[DFT (r2SCAN)] HfTi2Nb6P (space group Cmcm): volume = 17.5 Å3/atom
[DFT (r2SCAN)] Ga1 I3 Li1 (space group P21/m, no. 11): volume = 35.3 Å3/atom [measured: volume 34.32 Å³/atom (diffraction)]
[DFT (r2SCAN)] Co1 Mn2 O6 Ta1 (space group P1, no. 1): volume = 10.9 Å3/atom
[DFT (r2SCAN)] HfInB (space group P-6m2): volume = 16.6 Å3/atom
[DFT (PBE)] Pt1 Sn1 Te1 (space group Pca21, no. 29): volume = 23.9 Å3/atom
[r²SCAN+rVV10] Ag1 Br4 K1 (space group P21/c, no. 14): volume = 30.7 Å3/atom
[hybrid DFT (HSE06)] Ca1 Mg1 Se2 (space group P3m1, no. 156): volume = 27.0 Å3/atom
[r²SCAN+U] Cr1 La1 O6 Sb1 (space group C2, no. 5): volume = 13.3 Å3/atom
[r²SCAN+rVV10] rhombohedral iron(III) fluoride (space group R-3c, no. 167): volume = 12.1 Å3/atom [measured: volume 12.98 Å³/atom (diffraction)]
[DFT (r2SCAN)] Al1 Mn1 Ti1 (space group Imma, no. 74): volume = 15.4 Å3/atom
[DFT (r2SCAN)] Y12Co6Pb (space group Im-3): volume = 24.3 Å3/atom
[DFT (r2SCAN)] LiInSe2 (space group P-4m2): volume = 26.1 Å3/atom